Calculated properties

RbAuS (Cmcm) was studied in MGGAC, where its calculated smallest direct gap equals 2.873 eV.

Measurements on unstrained SnO2 (P42/mnm) find a band gap of 3.6 eV (300 K, optical). tin dioxide (Pbca, orthorhombic) (+0.5% biaxial strain in the (001) plane) was studied in optPBE-vdW, where its calculated smallest direct gap equals 0.532 eV.

Within vdW-DF-cx, barium yttrium oxide (Fd-3m, cubic) (+2.25% biaxial strain in the (110) plane) is found to have a calculated smallest direct gap of 3.683 eV.

ZnCd3Mg2Se6 (C222, orthorhombic) was studied in HSE06, where its calculated smallest direct gap equals 2.240 eV.

ordered Cd0.25Hg0.75S0.25Se0.25Te0.5 (Cm, monoclinic) was studied in r2SCAN0+SOC, where its calculated smallest direct gap equals 0.968 eV.

Sr2MgBN3 (P4/mmm) was studied in WC, where its calculated smallest direct gap equals 0.897 eV.

ordered Cd0.6Zn0.4S0.2Te0.8 (Cm, monoclinic) (-3.6% biaxial strain in the (010) plane) was studied in r2SCAN, where its calculated smallest direct gap equals 1.277 eV.

Within OFR2, cubic lanthanum oxyfluoride (F-43m, cubic) is found to have a calculated smallest direct gap of 5.029 eV.

Al4NP2As (Pmm2) was studied in r2SCAN+rVV10+SOC, where its calculated smallest direct gap equals 1.159 eV.

Experimentally, La2Te3 (I-43d) has a band gap of 1.4 eV. lanthanum(III) telluride (R-3c, rhombohedral) was studied in DD-r2SCANH+SOC, where its calculated smallest direct gap equals 2.584 eV.

Sr2SeI2 (P-3m1, trigonal) (on the lattice of Sr2TeI2) was studied in LDA, where its calculated smallest direct gap equals 3.051 eV.

TiSiC2 (R3m) was studied in HSE06, where its calculated smallest direct gap equals 2.238 eV.